Calculated properties

## BaSr$_2$Zr$_3$O$_9$ in Cmmm, no. 65
rigid-ion Morse (force field) results
remark: without LO-TO splitting
top zone-centre optical mode: 912 1/cm

## LiPdCrF6 in P-31c
PBE+U results
total magnetic moment per atom: 0.11 μ_B/atom

## Pt$_2$NiCd in C2/m, no. 12, (010) in-plane biaxial strain of +0.5%
MACE-MPA-0 (machine-learned potential) results
average volume per atom: 15.5 Å³/atom

## BaFeCO2 in P4/mmm
rev-vdW-DF2 results
total magnetic moment per atom: 0.33 μ_B/atom

## tetragonal barium titanate, (001) in-plane biaxial strain of +1%
rigid-ion Morse (force field) results
remark: doubtful
average volume per atom: 12.9 Å³/atom
experiment: unstrained BaTiO3 (P4mm): volume 12.86 Å³/atom (diffraction)

## TaNbP$_2$ in Imm2, no. 44, +1% uniaxial deformation along [010]
DFT-PBEsol results
remark: without LO-TO splitting
top zone-centre optical mode: 399 1/cm

## lead scandium tantalate in Amm2, no. 38
DFT-PBE results
remark: doubtful
CBM effective mass: 0.36 m_e

## cubic YSn$_3$
DFT-PBEsol results
average volume per atom: 25.0 Å³/atom

## La$_2$Ir$_2$I in P6$_3$/mmc, no. 194
DFT-PBE results
DOS near E$_F$ (about ±0.2 eV): 0.715 states/eV per atom
Voigt–Reuss–Hill shear modulus: 23.04 GPa
Young's modulus E in the Hill approximation: 61.35 GPa
elastic tensor component C$_{11}$: 131.0 GPa
elastic tensor component C$_{12}$: 90.22 GPa
elastic tensor component C$_{13}$: 21.74 GPa

## indium nitride in P$\bar{6}$m2, no. 187
optB86b-vdW results
remark: doubtful: it includes the strain energy of another functional's geometry
ΔE relative to the WZ phase: 526.1 meV atom⁻¹

## ZrSnS4 in P-4m2
DFT-PBEsol results
average volume per atom: 21.3 Å³/atom

## VCr$_3$B$_3$C in Amm2, no. 38, (001) in-plane biaxial strain of +0.8%
PW91 results
theoretical VBM–CBM gap: 0.00 eV

## Pt3Ir5Si8 in Cm, on the lattice of Pt3Ni5Si8
DFT-PBE results
DOS near E$_F$ (about ±0.4 eV): 0.201 states/eV per atom

## ScBN$_2$ in P$\bar{6}$m2, no. 187
DFT (LDA) results
average volume per atom: 10.4 Å³/atom

## MgZn$_3$O$_4$ in Pm, no. 6, sheared by +0.75% between the [001] and [100] axes
CHGNet 0.3.0 (machine-learned potential) results
energy difference ΔE with respect to the unstrained lattice: 0.074 meV atom⁻¹
shear stress: 0.256 GPa

## α-B in R-3m, +0.75% uniaxial strain along [1-100]
DFT-PBEsol results
remark: without LO-TO splitting
top zone-centre optical mode: 1182 1/cm